DFT results

| crystal | symmetry | system | method | remark | result | experiment |
|---|---|---|---|---|---|---|
| TaPt | Amm2, no. 38 | - | MACE-MPA-0 (machine-learned potential) | - | lowest zone-center optical phonon frequency (negative if imaginary) 77.77 cm⁻¹ | - |
| Na₃GaP₂O₈ | C2/m, no. 12 | - | DFT-r2SCAN | - | lowest zone-center optical phonon frequency (negative if imaginary) 75.56 cm⁻¹; ε_∞ (isotropic average) 2.625; polarization-averaged long-wavelength refractive index 1.620 | - |
| Ga4NP2Sb | P-4m2 | - | SevenNet-l3i5 (machine-learned potential) | - | lowest zone-center optical phonon frequency (negative if imaginary) 53.88 cm⁻¹ | - |
| Sr₄Te₃ | R3̄m, no. 166 | under an applied pressure of 1.5 GPa | DFT-PBEsol | - | lowest zone-center optical phonon frequency (negative if imaginary) 41.67 cm⁻¹ | - |
| Ca₂C₃ | Pnnm, no. 58 | - | MACE-MPA-0+D3(BJ) (machine-learned potential) | - | lowest zone-center optical phonon frequency (negative if imaginary) -56.75 cm⁻¹ | - |
| BeOsGe | I4mm, no. 107 | - | MACE-MPA-0 (machine-learned potential) | - | lowest zone-center optical phonon frequency (negative if imaginary) 163.0 cm⁻¹ | - |
| Ti₃NbCN₃ | P4/mmm, no. 123 | - | SevenNet-l3i5 (machine-learned potential) | - | lowest zone-center optical phonon frequency (negative if imaginary) 161.1 cm⁻¹ | - |
| KBeAs | P6̄m2, no. 187 | - | DFT-PBEsol | - | lowest zone-center optical phonon frequency (negative if imaginary) 107.1 cm⁻¹ | - |
| Y₂SiMoO₈ | I4̄, no. 82 | +2.4% (001) biaxial strain, out-of-plane dimension fixed | DFT-PBEsol | - | lowest zone-center optical phonon frequency (negative if imaginary) 97.09 cm⁻¹; ε_∞ (isotropic average) 4.716; polarization-averaged long-wavelength refractive index 2.172; birefringence Δn (n_e − n_o) -0.096 | - |
| PtPd₂ | P3̄m1, no. 164 | +2% (0001) biaxial strain | EAM (force field) | - | lowest zone-center optical phonon frequency (negative if imaginary) 70.93 cm⁻¹ | - |
| Zr₃S₂Se₄ | R3, no. 146 | uniaxially strained by +2% along [0001], zero transverse strain | GFN1-xTB (tight binding) | doubtful: it relaxed to a cell whose proportions differ from the given one's by over 8% | lowest zone-center optical phonon frequency (negative if imaginary) 47.97 cm⁻¹ | - |
| GeSi₆C | R3m, no. 160 | under an applied pressure of 15 GPa | DFT-r2SCAN | - | lowest zone-center optical phonon frequency (negative if imaginary) 74.22 cm⁻¹ | - |
| HP-Bi₂O₃ | - | +1.6% (101̄0) biaxial strain | DFT-r2SCAN | - | lowest zone-center optical phonon frequency (negative if imaginary) -29.58 cm⁻¹; ε_∞ (isotropic average) 6.188; polarization-averaged long-wavelength refractive index 2.488 | unstrained Bi2O3 (α (bismite), P21/c): refractive index = 2.42 (at 589 nm) |
| Sc₂HfRh₂ | P3̄m1, no. 164 | - | DFT-PBEsol | - | lowest zone-center optical phonon frequency (negative if imaginary) 126.7 cm⁻¹ | - |
| zircon-type HfSiO₄ | - | - | DFT-r2SCAN | - | lowest zone-center optical phonon frequency (negative if imaginary) 147.0 cm⁻¹; average lattice thermal conductivity at 300 K 20.07 W/mK; in-plane (⊥ c) lattice thermal conductivity at 300 K 19.26 W/mK; lattice contribution to the c-axis thermal conductivity at 300 K 21.69 W/mK; average κ_L at 300 K (isotopically pure) 20.21 W/mK | thermal conductivity = 11 W/(m K) (polycrystal, 295 K) |
| TeCl₃ | Cm, no. 8 | - | r2SCAN+D3(BJ) | - | lowest zone-center optical phonon frequency (negative if imaginary) 42.94 cm⁻¹ | - |
| InGa₆As₅Sb₂ | Imm2, no. 44 | +2% (001) biaxial strain | PET-OMAD-S (machine-learned potential) | - | lowest zone-center optical phonon frequency (negative if imaginary) 35.91 cm⁻¹ | - |
| MgCdZnSe₃ | R3m, no. 160 | - | DFT-r2SCAN | - | lowest zone-center optical phonon frequency (negative if imaginary) 35.82 cm⁻¹; average lattice thermal conductivity at 300 K 5.977 W/mK; in-plane (⊥ c) lattice thermal conductivity at 300 K 6.628 W/mK; lattice contribution to the c-axis thermal conductivity at 300 K 4.675 W/mK; average κ_L at 300 K (isotopically pure) 6.197 W/mK | - |
| Cs2KAt3 | P-3m1 | - | DFT (LDA) | - | lowest zone-center optical phonon frequency (negative if imaginary) 34.29 cm⁻¹ | - |
| WC-type ZrS | - | +2% (101̄0) biaxial strain, out-of-plane dimension fixed | DFT-HSE06 | - | lowest zone-center optical phonon frequency (negative if imaginary) 286.8 cm⁻¹ | - |
| hexagonal close-packed Ru | - | uniaxial [11̄00] strain of +2% | DFT-r2SCAN | doubtful: the k-mesh, or the interpolation on it, may be too coarse | lowest zone-center optical phonon frequency (negative if imaginary) 193.2 cm⁻¹ | - |
| Ag₂B₂TeS₂Se | C2, no. 5 | +1.2% (001) biaxial strain | DFT-r2SCAN | - | lowest zone-center optical phonon frequency (negative if imaginary) 38.93 cm⁻¹; ε_∞ (isotropic average) 8.446; polarization-averaged long-wavelength refractive index 2.906 | - |
| Hf₅TiS₆ | P6̄2m, no. 189 | +1% (0001) biaxial strain | DFT-r2SCAN | - | lowest zone-center optical phonon frequency (negative if imaginary) 123.9 cm⁻¹ | - |
| Al₂SnSe | I4̄2d, no. 122 | +3% (110) biaxial strain | r2SCAN+D3(BJ)-ATM | - | lowest zone-center optical phonon frequency (negative if imaginary) 74.01 cm⁻¹ | - |